Q: What does r2SCAN+U give for rhombohedral MgCo4O8 (R3m)?
A: The average volume per atom is 10.2 Å3/atom.

Task: estimate the r2SCAN meta-GGA result for tetragonal BaGeN2 (I-42d).
Answer: average volume per atom 15.8 Å3/atom

Q: What does r2SCAN+U+rVV10 give for monoclinic FeSbO2Br (P21)?
A: The average volume per atom is 17.1 Å3/atom.

Q: What does r2SCAN meta-GGA give for LiAcTh2N4 (Cmcm)?
A: The average volume per atom is 16.5 Å3/atom.

Q: What does r2SCAN meta-GGA give for tetragonal V5MnRu4 (P4/mmm)?
A: The average volume per atom is 13.4 Å3/atom.

Q: What does r2SCAN meta-GGA give for monoclinic GdAg3P2S8 (C2/c)?
A: The average volume per atom is 22.4 Å3/atom.

Task: estimate the r2SCAN+rVV10 result for trigonal Cs2Ce2TeS3 (P3m1).
Answer: average volume per atom 33.7 Å3/atom

Task: estimate the r2SCAN meta-GGA result for cubic ZrCoPdAl (F-43m).
Answer: average volume per atom 15.6 Å3/atom

Q: What does r2SCAN meta-GGA give for rhombohedral Sr2MgRhZn6 (R-3m)?
A: The average volume per atom is 21.6 Å3/atom.

Task: estimate the r2SCAN+rVV10 result for Rb2Tl3InCl6 (C2/m).
Answer: average volume per atom 33.0 Å3/atom

Task: estimate the r2SCAN+U+rVV10 result for Mg3CrBr8 (C2/m).
Answer: average volume per atom 26.5 Å3/atom

Task: estimate the r2SCAN meta-GGA result for monoclinic Ni3Pt2B2 (C2/m).
Answer: average volume per atom 10.5 Å3/atom

Task: estimate the r2SCAN+rVV10 result for Y5CoTe2 (Pnma).
Answer: average volume per atom 26.4 Å3/atom

Task: estimate the r2SCAN+rVV10 result for monoclinic C10H12CdO8 (C2/c).
Answer: average volume per atom 9.0 Å3/atom

Task: estimate the r2SCAN+rVV10 result for Ba2CuSb2 (C2/m).
Answer: average volume per atom 32.9 Å3/atom

Task: estimate the r2SCAN+rVV10 result for hexagonal K5AuAs2 (P63/mmc).
Answer: average volume per atom 33.5 Å3/atom
Experiment gives it a volume of 34.15 Å³/atom (diffraction).